Calculated properties

## tetragonal Pt5CdP (P4/mmm, No. 123)
HSEsol results
calculated electronic band gap: 0.0 eV

## CaLa2Te3 (P-3m1), +3.6% shear strain between [0001] and [1-100]
HSE06 hybrid DFT results
lowest zone-center optical phonon frequency (negative if imaginary): 68.27 1/cm

## Pd2AuCu (P4/mmm)
MACE-MPA-0 (machine-learned potential) results
G_VRH: 44.85 GPa
VRH Young's modulus: 121.8 GPa
stiffness matrix element C11: 178.6 GPa
stiffness matrix element C12: 107.0 GPa
stiffness matrix element C13: 137.4 GPa
stiffness matrix element C33: 173.3 GPa

## monoclinic NbYO4 (P2/c, No. 13), under uniaxial strain of +2.4% in the [100] direction
HSE06 hybrid DFT results
average volume per atom: 12 Å3/atom
observed: unstrained NbYO4 (C2/c): volume 12.36 Å³/atom (diffraction)

## monoclinic Sb2OSSe (C2/m, No. 12)
r2SCAN+D3(BJ) results
lattice constant a: 11.23 Å
unit cell dimension b: 4.068 Å
cell length c: 10.28 Å
D_calc: 5.396 g/cm3
mean nearest-neighbour distance: 2.308 Å
β (conventional cell): 103.7 °

## trigonal Mg2STe (P3m1, No. 156)
DFT (PBEsol) results
lowest zone-center optical phonon frequency (negative if imaginary): 60.08 1/cm
mean κ_lat (T = 300 K): 8.521 W/m·K
phonon thermal conductivity perpendicular to the c-axis at 300 K: 9.382 W/m·K
κ_L,c(300 K): 6.800 W/m·K
mean phonon thermal conductivity κ_ph at 300 K, excluding phonon-isotope scattering: 8.826 W/m·K

## Nb2Fe (I4/mcm)
r2SCAN+rVV10 results
density of states N(E) averaged over approximately E_F ± 0.2 eV: 0.951 states/eV per atom

## CsYIn2Br6 (R3)
WC results
average volume per atom: 39 Å3/atom

## SrHfO3 (Cmcm)
r2SCAN meta-GGA results
remark: without LO-TO splitting
highest phonon wavenumber at q = 0 (without LO–TO splitting): 824 1/cm

## stannite-type SnHgCu2Se4
HISS results
calculated electronic band gap: 0.7 eV
observed: band gap 0.17 eV (tetragonal)

## tetragonal HgBeS2 (I-42d, No. 122)
HISS+SOC results
calculated electronic band gap: 2.9 eV

## cubic Sn5Al3Pt4 (P-43m, No. 215)
DFT (PBEsol) results
bulk modulus B: 121 GPa